| Formula | Space group | System | measured | Functional | Remark | Result |
|---|---|---|---|---|---|---|
| NbICl3 | Immm | - | - | r2SCAN+rVV10 | - | shear modulus 8 GPa; Young's modulus 21 GPa |
| dipotassium carbonate | P63/mmc | - | - | r2SCAN meta-GGA | - | net moment 0.00 μB/atom |
| V2Ba2Te2O11 | P21/m | - | - | r2SCAN+U | - | shear modulus 23 GPa; Young's modulus 60 GPa |
| Ru6LuP4 | P-6m2 | - | - | r2SCAN meta-GGA | - | density 9.89 g/cm³; energy above competing phases -1 meV/atom; cohesive energy 5.86 eV/atom; states at Fermi level 0.40 per eV per atom |
| ZnOsSc2 | Fm-3m | (331) surface plane | - | r2SCAN+rVV10 | - | surface energy 1.93 J/m2 |
| InAl2N3 | Cmc21 | - | - | Boltzmann equation in r2SCAN | - | share of the lattice thermal conductivity that is tunnelling between modes at 300 K by the Boltzmann equation in r2SCAN 0.00 %; ratio of the best direction's lattice thermal conductivity to the worst's at 300 K by the Boltzmann equation in r2SCAN 1.07; lattice thermal conductivity in its worst direction at 300 K by the Boltzmann equation in r2SCAN 61.09 W/(m K); mean width of the phonons, as a share of their frequency, at 300 K by the Boltzmann equation in r2SCAN 0.40 %; mean lattice thermal conductivity in r2SCAN at 300 K 63.7 W/(m K) |
| BeZn4S5 | I-4 | temperature: 300 | - | r2SCAN meta-GGA | - | lattice thermal conductivity along c at 300 K by the Boltzmann equation in r2SCAN 17.22 W/(m K) |
| ScSbTe3 | Pnma | - | - | a photodiode's simulation (drift-diffusion, with HSE06's gap and AMSET on r2SCAN's bands) | - | photodiode bandwidth 7.70 GHz; bandwidth-efficiency product 7.70 GHz; saturation current density 1368.3 A/cm² |
| Ti5HgS8 | C2/m | - | - | r2SCAN+rVV10 | the magnetic order is undecided | net moment 0.00 μB/atom |
| Sb4Se2S | R-3m | (11-23) surface | - | r2SCAN+D4 | - | surface energy 0.52 J/m2 |
| ordered Hg0.5Cd0.5Te | R3m | - | - | vdW-DF3-opt2 | - | volume 35.3 Å³/atom |
| VWO4 | C2/m | - | - | r2SCAN+U | - | free path beyond which half of the heat is carried at 300 K by the Boltzmann equation in r2SCAN+U 40.8 nm; share of the heat-carrying phonons' scattering that is by four-phonon collisions at 300 K by the Boltzmann equation in r2SCAN+U 11.7 % |
| CuNi2B | C2/m | (20-1) surface plane, spin-restricted | - | r2SCAN meta-GGA | - | surface energy 2.07 J/m2 |
| FeSc2Pa | Cmcm | - | - | r2SCAN, from the optical spectrum | - | plasma energy of the free electrons 2.38 eV |
| CuAu2AsO4 | P1 | - | - | self-consistent phonons (a learned potential corrected by r2SCAN, on DFT's structure as the potential relaxed it when warm) | relaxed again to an a axis 8% shorter than its try's | temperature from which it is stable by SCPH in a potential corrected to r2SCAN 0.0 K; anharmonicity σ, without zero-point motion, at 300 K by SCPH in a potential corrected to r2SCAN 0.26; static frequency of the softest mode that doubles the cell at 300 K by SCPH in a potential corrected to r2SCAN 22 cm⁻¹; static frequency of the lowest optical mode at Γ at 300 K by SCPH in a potential corrected to r2SCAN 51 cm⁻¹; static frequency of the lowest optical mode at Γ, if it's polar, at 300 K by SCPH in a potential corrected to r2SCAN 51 cm⁻¹; lowest static frequency in the superlattice at 300 K by SCPH in a potential corrected to r2SCAN 19 cm⁻¹ |
| Pd2BaS4 | P21/m | - | - | HSE06 hybrid DFT | - | calculated band gap 1.76 eV |
| zirconium diselenide | P-3m1 | - | band gap = 1.18 eV | QSGW | - | calculated band gap 0.95 eV |
| MnCa4Se5 | I-4 | - | - | r2SCAN+rVV10 | - | shear modulus 6 GPa; Young's modulus 17 GPa |
| CaPtAl6 | P4/mmm | - | - | r2SCAN meta-GGA | - | volume 19.3 Å³/atom |
| Mn6TmGe6 | P6/mmm | - | - | r2SCAN+DMFT at 600 K with a fixed double counting | - | resistivity's change with a tenth of the assumed scattering rate 5 %; paramagnet's power factor at 600 K by DMFT 0.1 μW/(cm K²); paramagnet's electronic thermal conductivity at 600 K by DMFT 7.9 W/(m K) |
| IrNi2 | Cmcm | - | - | r2SCAN meta-GGA | - | largest atomic moment 0.82 μB; magnetisation 0.66 T; size of the spin polarisation at Fermi level 40 %; lead of parallel spins over the best other order 5 meV per magnetic atom |
| LiInS2 | Pna21 | - | band gap = 3.6 eV | r2SCAN meta-GGA | - | calculated band gap 2.76 eV |
| SnMo3Nb3Si | R3 | - | - | Ziman's formula (on r2SCAN's electron-phonon coupling, with PBEsol's spin-orbit correction) | - | rise of the phonon-limited resistivity with temperature at 300 K in r2SCAN, with any correction for spin-orbit coupling 0.377 % per K |
| lutetium molybdate | Pbcn | (100) surface plane | - | r2SCAN meta-GGA | - | ionization energy 8.30 eV |
| Pt5Mn3 | Cmmm | - | - | r2SCAN meta-GGA | - | shear modulus 90 GPa; Young's modulus 236 GPa |
| Ga2Sr3O6 | R-3m | (10-11) surface plane | - | r2SCAN meta-GGA | - | surface energy 0.94 J/m2 |
| Ca2BaO3 | P-3m1 | - | - | r2SCAN meta-GGA | - | density 4.58 g/cm³; energy above competing phases 88 meV/atom; cohesive energy 5.43 eV/atom |
| ordered Cd0.8Zn0.2Te | R3m | - | Cd0.8Zn0.2Te (alloy, F-43m): optical gap = 1.57 eV (300 K, transmission cut-on energy, optical transmission) | HSE06 hybrid DFT | - | calculated least direct gap 1.51 eV; density 5.62 g/cm³; energy above competing phases 12 meV/atom |
| BiZr2Sc | Cmcm | - | - | r2SCAN meta-GGA | - | highest vibration at Γ, without the longitudinal shift 220 cm⁻¹; lowest optical vibration 51 cm⁻¹; root-mean-square frequency of the vibrations 146 cm⁻¹ |
| Pd4Te | Fdd2 | - | - | r2SCAN meta-GGA | - | volume 16.6 Å³/atom |
| Gd2Ni2Cl | P-6m2 | - | - | r2SCAN+rVV10 | - | bulk modulus 61 GPa |
| Sn2Co21B6 | Fm-3m | - | - | r2SCAN meta-GGA | - | volume 10.0 Å³/atom |